Computed values

## WRu3O8 (space group No. 10), +3% biaxial strain parallel to (001)
DFT (PBEsol) results
volume: 10.6 Å³ per atom

## WTaS2Te2 (space group P3m1)
PBE+D3(BJ) results
volume: 21.3 Å³ per atom

## NaLiH2S2 (space group Pccm)
PET-OMat-S (machine-learned potential) results
volume: 19.3 Å³ per atom

## InGaAlN3 (space group No. 8), uniaxial strain ε = -2.4% along [100]
DFT (PBE) results
volume: 12.5 Å³ per atom

## Sn2Si4C5Ge (space group No. 156), +2% biaxial strain parallel to (0001)
rev-vdW-DF2 results
volume: 14.5 Å³ per atom

## MnFeTi4O8 (space group No. 216), -2% biaxial strain parallel to (001)
DFT (PBEsol) results
volume: 10.6 Å³ per atom

## Al2PSb (space group No. 115), uniaxial strain ε = -1.2% along [100]
rev-vdW-DF2 results
volume: 25.0 Å³ per atom

## Mo3Co2C (space group No. 213)
DFT (PBE) results
volume: 12.5 Å³ per atom

## CuIn (space group R-3m)
PET-MAD-S 1.6 (machine-learned potential) results
volume: 17.6 Å³ per atom

## Ge2Bi2SeTe4 (space group No. 8)
DFT (PBEsol) results
volume: 30.4 Å³ per atom

## La4CrGa6Ge6 (space group No. 229)
DFT (PBE) results
volume: 20.9 Å³ per atom

## Na2LiAsO4 (space group No. 187)
DFT (PBE) results
volume: 12.1 Å³ per atom

## Ir4GeSi3 (space group No. 6)
DFT (PBEsol) results
volume: 14.5 Å³ per atom

## cubic TaAgO3
WC results
volume: 12.5 Å³ per atom
lab value: TaAgO3 (R3c): volume 12.10 Å³/atom (diffraction)

## TaNb2MoCo8 (space group No. 160), -1% biaxial strain parallel to (0001)
MACE-MPA-0 (machine-learned potential) results
volume: 12.5 Å³ per atom

## D022 NbAl3 (space group I4/mmm)
DFT (PBEsol) results
volume: 15.7 Å³ per atom

## CdBe3S2Te2 (space group No. 35)
DFT (PBEsol) results
volume: 20.5 Å³ per atom

## CoPt2Ni (space group No. 65), -0.75% biaxial strain parallel to (100)
PET-OMat-S (machine-learned potential) results
remark: not the ground state
volume: 13.2 Å³ per atom

## Mn4BAs2 (space group P-62m)
DFT (PBE) results
volume: 12.5 Å³ per atom

## Al2GaP2As (space group Imm2)
PET-MAD-S 1.6 (machine-learned potential) results
volume: 21.2 Å³ per atom

## Ba2TiTaO6 (space group No. 123)
PBE+rVV10L results
volume: 13.5 Å³ per atom

## Au3Sb (space group No. 25)
DFT (PBEsol) results
volume: 19.1 Å³ per atom

## Sc3HfCu8 (space group No. 160)
DFT-LDA results
volume: 13.9 Å³ per atom

## wurtzite H4NF
PBEsol+D3 results
volume: 9.7 Å³ per atom
lab value: volume 10.17 Å³/atom (diffraction)

## CuSn3O4 (space group P4mm)
rev-vdW-DF2 results
volume: 16.7 Å³ per atom

## Mg3GdP2As (space group No. 194)
PBE+U results
volume: 23.4 Å³ per atom

## GaAlN2 (space group No. 166), pressure: 3 GPa
DFT-LDA results
volume: 8.6 Å³ per atom

## Ga3AlN2P2 (space group No. 8), uniaxial strain ε = -0.8% along [010]
DFT (PBEsol) results
volume: 15.1 Å³ per atom

## MgGeN2 (space group P3m1), +1% biaxial strain in the (0001) plane
r2SCAN meta-GGA results
volume: 12.1 Å³ per atom

## ZnGeO3 ilmenite, uniaxial strain ε = -1% along [1-100]
DFT (PBE) results
volume: 10.3 Å³ per atom

## CdSnF6 (space group No. 148)
DFT-LDA results
remark: doubtful: it relaxed to a cell whose proportions differ from the given one's by over 8%
volume: 13.3 Å³ per atom
lab value: volume 15.06 Å³/atom (diffraction)

## Au7Cu (space group C2/m), +3% biaxial strain in the (100) plane
MACE-MPA-0 (machine-learned potential) results
volume: 17.8 Å³ per atom